B1 lithium chloride, +2% uniaxial strain along [111], other dimensions held by BLYP (remark: without LO-TO splitting) → highest phonon wavenumber at q = 0 (without LO–TO splitting) 101 1/cm; vs measured: LiCl (Fm-3m): highest zone-centre phonon 201 cm⁻¹ (film, far-infrared transmission)
ScAl2Sb3 (P-6m2) by MACE-MPA-0 (machine-learned potential) (remark: without LO-TO splitting) → highest phonon wavenumber at q = 0 (without LO–TO splitting) 239 1/cm
zinc blende cadmium telluride (F-43m), +1% uniaxial strain along [111] by bond-order (force field) (remark: without LO-TO splitting) → highest phonon wavenumber at q = 0 (without LO–TO splitting) 184 1/cm; vs measured: unstrained CdTe (F-43m): highest zone-centre phonon 141 cm⁻¹ (Raman scattering)
YGa2Al3N6 (P3m1) by r²SCAN (remark: without LO-TO splitting) → highest phonon wavenumber at q = 0 (without LO–TO splitting) 843 1/cm
IrCuAl2 (Cmmm) by SevenNet-l3i5 (machine-learned potential) (remark: without LO-TO splitting) → highest phonon wavenumber at q = 0 (without LO–TO splitting) 383 1/cm
ordered ZnTe0.75S0.25 (Cm) by PET-OMat-S+D3(BJ) (machine-learned potential) (remark: without LO-TO splitting) → highest phonon wavenumber at q = 0 (without LO–TO splitting) 272 1/cm
RhNi5Al6 (P4/mmm) by MACE-MPA-0 (machine-learned potential) (remark: without LO-TO splitting) → highest phonon wavenumber at q = 0 (without LO–TO splitting) 359 1/cm
ordered Mg0.5Zn0.5O (R-3m), +1.5% biaxial strain in the (0001) plane by rigid-ion Morse (force field) (remark: without LO-TO splitting) → highest phonon wavenumber at q = 0 (without LO–TO splitting) 691 1/cm
Hf3Si3N8 (Imm2) by PET-OMat-S+D3(BJ) (machine-learned potential) (remark: without LO-TO splitting) → highest phonon wavenumber at q = 0 (without LO–TO splitting) 884 1/cm
ordered In0.25Ga0.75As0.75Sb0.25 (Amm2), +1.5% shear strain between [010] and [100] by SevenNet-0 (machine-learned potential) (remark: without LO-TO splitting) → highest phonon wavenumber at q = 0 (without LO–TO splitting) 210 1/cm
Cu2AuIn (F-43m) by PET-MAD-S 1.6 (machine-learned potential) (remark: without LO-TO splitting) → highest phonon wavenumber at q = 0 (without LO–TO splitting) 160 1/cm
brookite (titanium dioxide) by GFN1-xTB (tight binding) (remark: without LO-TO splitting) → highest phonon wavenumber at q = 0 (without LO–TO splitting) 743 1/cm; vs measured: TiO2 (rutile, P42/mnm): highest zone-centre phonon 24.78 THz (B2g mode, Raman scattering)